compound; space group; system; method; remark; result; experiment
Na4SiCO6; C2; -; MACE-MPA-0 (machine-learned potential); -; lowest optical phonon at the zone centre (negative if imaginary) -134.9 cm⁻¹; -
BaTiO3; P63/mmc; -; r2SCAN; -; volume 14.7 Å³/atom; BaTiO3 (R3m): volume 12.84 Å³/atom (diffraction)
w-boron nitride; P63mc, #186; uniaxial strain ∥ [0001]: +1.5%, transverse dimensions constant; MACE-MPA-0 (machine-learned potential); -; "energy relative to the unstrained cell 3.832 meV/atom; uniaxial stress, positive in tension 13.61 GPa"; -
orthorhombic SnSiGe2; Pmm2, #25; -1% (010) biaxial strain; r2SCAN; -; "longest distance from Sn to its first shell of neighbours 2.594 Å; strain normal to the (010) plane 0.514 %"; -
hexagonal Zr5Ge3; P63/mcm, #193; uniaxially strained by +2% along [0001]; PBE; -; "density of states within about 0.4 eV of the Fermi level 0.544 states/eV per atom; uniaxial stress, positive in tension 4.078 GPa"; -
Ag2NiSn; Fm-3m; -; PBEsol; -; formation energy 0.14 eV/atom; -
CaV2O6; C2/m; +1% uniaxial strain along [001], other dimensions held; SevenNet-l3i5 (machine-learned potential); -; "energy relative to the unstrained cell 0.412 meV/atom; uniaxial stress, positive in tension 0.844 GPa"; -
monoclinic HfWV2Si4; Pm, #6; -; PBE; -; "density of states within about 0.2 eV of the Fermi level 0.722 states/eV per atom; spin polarisation near the Fermi level -3.36 %; largest spin moment on one atom 0.623 μB"; -
RbCuO; I4/mmm; -; HSE06; -; calculated smallest direct gap 2.834 eV; -
orthorhombic Ta2NbGe6; C222, #21; +2% (010) biaxial strain; PBEsol; -; "density of states within about 0.2 eV of the Fermi level 0.404 states/eV per atom; energy relative to the unstrained cell 14.47 meV/atom; mean in-plane stress, positive in tension 7.292 GPa"; -
PtPdAu2; P2/m; -; EAM (force field); -; "shear modulus (Hill average) 37.10 GPa; Young's modulus (Hill average) 104.5 GPa; Poisson's ratio (Hill average) 0.408; longitudinal speed of sound in a polycrystal 3.620 km/s; transverse speed of sound in a polycrystal 1.426 km/s; elastic Debye temperature 191.6 K"; -
AlSb (aluminium antimonide); -; -; HSE06; -; calculated smallest direct gap 2.361 eV; smallest direct gap 2.22 eV (zincblende)
cubic LiPb2ReO6; Fm-3m, #225; -; rSCAN; -; volume 12.4 Å³/atom; -
rhombohedral Zn2HfSnO6; R3, #146; +1.6% biaxial (11-20) strain at constant perpendicular cell length; PBEsol; -; mean electron effective mass 0.28 m_e; -
ZnPtF6; R-3; +0.5% uniaxial strain along [11-20]; HSE06@PBE; -; calculated smallest direct gap 4.326 eV; -
gamma-copper monobromide; -; uniaxially strained by +2% along [111]; r2SCAN; -; "energy relative to the unstrained cell 1.150 meV/atom; uniaxial stress, positive in tension 0.871 GPa"; -
hexagonal GaCrP; P-62m, #189; -; PET-OMat-S (machine-learned potential); -; lowest optical phonon at the zone centre (negative if imaginary) 113.8 cm⁻¹; -
monoclinic Mg2Cd6S3Se5; Cm, #8; -2% (001) biaxial strain; r2SCAN; -; volume 26.4 Å³/atom; -
cubic NiSn; Pm-3m, #221; -; r2SCAN; -; "density of states within about 0.2 eV of the Fermi level 0.517 states/eV per atom; mean Fermi velocity 6.209 10⁵ m/s; elastic constant C11 146.8 GPa; elastic constant C12 110.9 GPa; elastic constant C44 -6.64 GPa"; -
monoclinic TiTaWN3; Pm, #6; -; PBEsol; -; formation energy -1.28 eV/atom; -
tetragonal WGeSi; I4mm, #107; shear strain of +1.12% between the [100] and [001] directions; PBE; -; "density of states within about 0.2 eV of the Fermi level 0.179 states/eV per atom; mean Fermi velocity 4.716 10⁵ m/s; energy relative to the unstrained cell 0.975 meV/atom; shear stress 1.892 GPa"; -
Co3NiSi8; C2/m; +1% biaxial strain in the (001) plane; SevenNet-0 (machine-learned potential); -; "energy relative to the unstrained cell 0.516 meV/atom; mean in-plane stress, positive in tension 0.697 GPa"; -
TiGeO4; Cmmm; +1.6% biaxial strain in the (001) plane, other dimensions held; optB88-vdW; -; "energy relative to the unstrained cell 6.588 meV/atom; mean in-plane stress, positive in tension 6.131 GPa"; -
monoclinic SiGe5N8; Pm, #6; +0.8% (001) biaxial strain; r2SCAN; -; calculated band gap 2.92 eV; -
orthorhombic TiSnAs2Se2; Imm2, #44; -; MACE-MPA-0 (machine-learned potential); without LO-TO splitting; highest zone-center phonon frequency 243 cm-1; -
orthorhombic MgY2NiAg; Cmmm, #65; +3% (100) biaxial strain; PBEsol; -; calculated band gap 0.00 eV; -
CsPbClBr2; P4/mmm; -1.5% uniaxial strain along [100]; PBE; -; mean electron effective mass 0.23 m_e; -
monoclinic YSc2In3N6; Cm, #8; -; PET-OMat-S+D3(BJ) (machine-learned potential); -; volume 12.5 Å³/atom; -
BiNbP2I2; P2/m; -; PBE+D3(BJ); -; volume 27.4 Å³/atom; -
In3GaSe4; -; sheet; HSE06@PBE; doubtful; electron affinity 3.94 eV; -
In2CO3; P63/mcm; -; PBEsol; -; volume 15.5 Å³/atom; -
L10 NiFe; P4/mmm, #123; uniaxially strained by +3% along [001]; revPBE; -; volume 11.8 Å³/atom; unstrained NiFe (P4/mmm): volume 11.49 Å³/atom (diffraction)